DFT results

wurtzite zinc monoselenide, +1% biaxial strain in the (0001) plane; DFT (PBE); computed direct gap Eg,dir 1.176 eV [observed: unstrained ZnSe (wurtzite, P63mc): band gap = 2.8 eV (0 K, direct)]
trigonal SnO2 (tin(IV) oxide) (P3_221, trigonal); DFT (PBE); computed direct gap Eg,dir 1.882 eV [observed: SnO2 (P42/mnm): band gap = 3.6 eV (bulk)]
rutile germanium oxide; GW (G0W0@PBE); computed direct gap Eg,dir 3.648 eV [observed: optical gap = 5.35 eV (rutile, direct-allowed transition)]
rock-salt cadmium monoxide, at 16 GPa; SCAN; computed direct gap Eg,dir 2.009 eV [observed: CdO (Fm-3m): smallest direct gap = 2.26 eV (polycrystal, optical, degenerate n-type, annealed at 900 C, Burstein-shifted, photocurrent spectroscopy)]
AlGaO3 (R-3), +3% biaxial strain in the (0001) plane, other dimensions held; DFT (PBE); computed direct gap Eg,dir 3.422 eV [observed: AlGaO3 (alloy, R-3c): band gap = 6.45 eV (film, XPS energy-loss onset)]
rhombohedral Li2TiMoO6 (R3, rhombohedral); HSE06 hybrid DFT; computed direct gap Eg,dir 4.601 eV
triclinic Al2Ge4O11 (P-1, triclinic), -0.5% uniaxial strain along [010]; r2SCAN meta-GGA; computed direct gap Eg,dir 2.969 eV
h-boron nitride; SCAN; computed direct gap Eg,dir 4.036 eV [observed: BN (hexagonal (layered), P63/mmc): smallest direct gap = 6.42 eV (film, 300 K, photocurrent excitation spectroscopy)]